According to PBE, ordered Y3Ta0.5Nb0.5O7 [C2/m] ((010) biaxial strain, ε = +0.75%) (remark: doubtful) has an electron band mass of 2.56 m_0.
Experimentally, unstrained NiFe (P4/mmm) has a volume of 11.49 Å³/atom (diffraction). According to PBEsol, NiFe intermetallic [C2/m] ((001) biaxial strain, ε = +0.75%) has an atomic volume of 11 Å³/atom.
At the LDA level, Al3P2As [Imm2] shows a static dielectric constant κ of 11.
At the PBEsol level, TiW2AlCo8 [P3m1] shows an atomic volume of 12 Å³/atom.
At the MACE-MPA-0 (machine-learned potential) level, ordered Ba0.5Ca0.5ZrO3 [Pmm2] (remark: without LO-TO splitting) shows a maximum zone-center phonon frequency (no LO-TO splitting) of 731 1/cm.
Measurements on KIO3 (P1) find a volume of 17.76 Å³/atom (diffraction). At the SevenNet-0 (machine-learned potential) level, rhombohedral KIO3 (relaxed from R3) shows an atomic volume of 19 Å³/atom.
According to MEAM (force field), MnFe2Co8Ni [Cmm2] (-1.2% biaxial strain in the (001) plane) has an atomic volume of 11 Å³/atom.
In the lab, AlN (P63mc) shows a band gap of 6.2 eV (2H, 300 K). At the GW (G0W0 from PBE) level, 2H-AlN shows a theoretical energy gap of 5.5 eV.
According to EAM (force field), Co2Ni2Cu4Al7 intermetallic [P3m1] ((0001) biaxial strain, ε = -2.4%) has an atomic volume of 15 Å³/atom.
At the PBE0@PBE level, LaAgSeTe [P21/c] shows a theoretical smallest direct gap of 2.039 eV.
At the PET-OMAD-S (machine-learned potential) level, ordered LiNb0.5Ta0.5Se3 [R-3] shows a ΔEf of -0.8 eV atom⁻¹.
According to PBE, rhodochrosite (MnCO3) ((10-10) biaxial strain, ε = -1.5%) has a net magnetization of 0.0 μB per atom.
At the PBEsol level, WSSe [P-6m2] (P-6m2 order with 35% unlike pairs) (remark: doubtful: it includes the strain energy of another functional's geometry) shows a total energy minus that of the P-6m2 configuration in which 30% of pairs are unlike of -1.353 meV/atom.
According to revTPSS, Mg2ZnO3 [P-3m1] (+3% biaxial strain in the (0001) plane, other dimensions held) has an E_strain of 17.68 meV/atom and an avg. in-plane stress (+ = tension) of 10.87 GPa.
At the r2SCAN level, Cs4SeS4 [P-43m] (remark: doubtful: it includes the strain energy of another functional's geometry) shows a ΔEf of -0.9 eV atom⁻¹.
According to LDA, Sc3GaO6 [R3] (at 12 GPa) has a theoretical smallest direct gap of 4.617 eV.
According to LDA, Sn2GeSeTe2 [P3m1] has an atomic volume of 27 Å³/atom.
At the PBE level, NaCa2LaTi4O12 [P-42m] (+1.6% (100) biaxial strain, out-of-plane dimension fixed) shows an electron band mass of 0.72 m_0.
Experiment gives unstrained LaLuO3 (perovskite, Pnma) an optical gap of 5.6 eV. At the r²SCAN+rVV10 level, the lanthanum lutetium oxide LaLuO3 [C2/m] (-1% strain applied along the [100] axis) shows a theoretical energy gap of 4.3 eV.
In the lab, unstrained BN (hexagonal, AA' stacking, P63/mmc) shows a highest zone-centre phonon of 1366 cm⁻¹ (Raman spectroscopy). At the PBE+D3(BJ) level, w-BN (+2% strain applied along the [0001] axis) (remark: without LO-TO splitting) shows a maximum zone-center phonon frequency (no LO-TO splitting) of 1106 1/cm.
According to PBEsol, the silver bismuth oxide AgBiO2 [P4mm] (1.5 GPa) has an a of 4.033 Å, a c lattice constant of 3.577 Å, a density ρ of 9.959 g/cm^3 and a mean nearest-neighbor separation of 2.272 Å.
According to PBEsol, the scandium indium aluminum nitride ScInAlN3 [P3m1] (with the lattice vectors of ScGaAlN3) has a softest optical mode frequency at q = 0 (negative if unstable) of 164.1 1/cm, an orientationally averaged electronic relative permittivity εr,∞ of 7.748, a n_avg (long-wavelength limit, mean over directions) of 2.784 and an optical birefringence (extraordinary minus ordinary) of -0.043.
At the PET-OMat-S (machine-learned potential) level, ZrTi3Si2Ge2 [Pmm2] shows a softest optical mode frequency at q = 0 (negative if unstable) of 24.31 1/cm.
According to MACE-MPA-0 (machine-learned potential), CdPb3TeSe3 [Cm] (remark: doubtful) has a ΔEf of -0.5 eV atom⁻¹.
At the PBE level, L12 ScAl3 shows an atomic volume of 17 Å³/atom.
As measured, MnS (α, cubic, Fm-3m) has a density of 4 g/cm³ (298 K). According to PBE, the manganese sulfide MnS [I-4m2] has an a of 3.919 Å, a c lattice constant of 5.376 Å, a density ρ of 3.499 g/cm^3 and a mean nearest-neighbor separation of 2.376 Å.
At the PBE+U level, the copper manganese oxide Cu6MnO8 [Fm-3m] shows a ΔEf of -1.1 eV atom⁻¹.
At the LDA level, the scandium indium nitride Sc2InN3 [P-3m1] ((0001) biaxial strain, ε = +2%) shows an E_strain of 13.10 meV/atom and an avg. in-plane stress (+ = tension) of 9.008 GPa.
At the PBE level, rock-salt MgSe shows an electron band mass of 0.28 m_0.
In the lab, AgSbS2 (C2/c) shows a volume of 23.17 Å³/atom (diffraction). At the PBE level, AgSbS2 [R3m] shows an atomic volume of 24 Å³/atom.
According to r2SCAN, PdBi intermetallic [P63/mmc] has a mean density of states in a window of roughly ±0.2 eV centred on EF of 0.439 states/eV per atom and an average vF of 9.302 10⁵ m/s.
At the PBE level, ordered Hf0.5Zr0.25Ti0.25O2 [P-42m] shows an a of 5.079 Å, a c lattice constant of 5.092 Å, a density ρ of 7.890 g/cm^3, a mean nearest-neighbor separation of 2.005 Å, a minimum first-shell coordination distance d_min of O of 1.870 Å and a largest O–ligand distance in the first coordination shell of 2.119 Å.